First-principles data

* Zn₂GeO₄ [#141], indium atom occupying a germanium lattice site (In_Ge), 1-in-4 replacement: DFT-PBEsol ΔE_sub 2.24 eV
* RuRhPt₂Al₄ (110) surface [#99], 6.5 Å thin film: DFT-PBEsol average DOS within approximately ±0.2 eV of the Fermi level 0.374 states/eV per atom
* YAl₃O₆ (001) surface [#15], 10.2 Å thin film: HSE12s calculated direct gap E_g,dir 5.578 eV
* beta-PdCu: optB88-vdW average DOS within approximately ±0.4 eV of the Fermi level 1.112 states/eV per atom
* BaHfP₂ (112̄0) surface [#166], 7.8 Å thin film: DFT-PBEsol calculated direct gap E_g,dir 0.191 eV
* NaNiO₂ (100) surface [#59], 8.4 Å thin film: DFT-r2SCAN surface formation energy 1.85 J/m²
* Sc₂O₂ClBr, 2D sheet: DFT-r2SCAN (remark: doubtful) ionization potential (IP) 7.75 eV
* Ca₂Pt₂In₃Ga [#8], tantalum atom occupying a calcium lattice site (Ta_Ca) (next to 3 Ga, 7 In and 3 Pt), 1-in-8 replacement: DFT-HSE06 ΔE_sub 2.90 eV
* Sb2SSeTe [Pm]: HSE06+D3 lattice parameter a 7.156 Å, unit-cell edge length b 4.047 Å, unit cell dimension c 10.08 Å, mass density 5.601 g/cm3, average nearest-neighbour interatomic distance 2.693 Å, β (conventional cell) 101.6 °
* ordered TaW₀.₅Mo₀.₅ [#123]: PBEsol+DMFT largest paramagnetic-state d-shell local moment at long times 0.058 Bohr magnetons, instantaneous d-shell moment (maximum over sites) 1.727 Bohr magnetons, quasiparticle mass enhancement 1.032
* CdHg2ZnS4 [P3m1]: Stillinger-Weber (force field) bulk elastic modulus 75 GPa
* CaAg2In5 [Immm], Li substituting for Ag, 1 in 6: DFT (LDA) (remark: doubtful: it includes the strain energy of another functional's geometry) ΔE_sub -0.34 eV
* CdGeP₂ [#8]: DFT-PBEsol V/N 22.8 Å3/atom; vs experiment: CdGeP2 (I-42d): volume = 22.15 Å³/atom (diffraction)
* Hf₄ZnGaN₂ [#187], neutral hafnium-site vacancy (V_Hf) (site 2 of 2), 32-atom supercell: DFT-HSE06 average DOS within approximately ±0.4 eV of the Fermi level 0.299 states/eV per atom
* Pt8Ga [I4/mmm], (110) surface, 11.7 Å film: r2SCAN+SOC average DOS within approximately ±0.2 eV of the Fermi level 0.980 states/eV per atom
* PtIn2 [I4/mcm]: AM05 (remark: doubtful: it includes the strain energy of another functional's geometry) formation energy from the elements -0.39 eV per atom